Calculated properties

G0W0@r2SCAN gives copper metasilicate (#51) a minimum spin-conserving direct band gap (r2SCAN+G0W0) of 5.06 eV, a CBM spin splitting (G0W0, r²SCAN starting point) of 0.00 eV, a G₀W₀(r²SCAN) bandgap of 4.79 eV and an energy separation between the spin-up and spin-down valence band maxima in single-shot GW starting from r2SCAN of 0.00 eV. In experiments on CuSiO3 (dehydrated dioptase, R-3), the band gap is 3.52 eV (powder, 300 K, UV-VIS reflectance).